GGA-PBEsol predicts that half-Heusler CoNbSb (F-43m) (+0.8% biaxial strain in the (001) plane) has a computed band gap Eg of 0.0 eV.
PET-OMat-S (machine-learned potential) predicts that Ga2PAs (Cm) has a mean atomic volume of 22 A^3/atom.
r2SCAN+D3(BJ) gives Rb4GaVF12 (P-3m1) (+1.5% uniaxial strain along [0001]) a strain energy Es of 0.224 meV/atom and a σ (uniaxial, tension positive) of 0.293 GPa.
GGA-PBE gives MoZrHf2O8 (Amm2) a me* of 1.15 m₀.
vdW-DF-C09 predicts that Zn2MgO3 (I-4m2) (-2.4% biaxial strain in the (001) plane) has a mean atomic volume of 12 A^3/atom.
GGA-PBEsol predicts that FeAgO2 (C2/m) has a mean atomic volume of 11 A^3/atom. As measured, FeAgO2 (R-3m) has a volume of 12.39 Å³/atom (diffraction).
PW91 gives TaAs2 (C2/m) (+1.6% biaxial strain in the (010) plane, other dimensions held) a computed band gap Eg of 0.0 eV.
MS2 gives Ni2CoCu3P3 (Amm2) a density of states at the Fermi level of 0.507 states/eV per atom.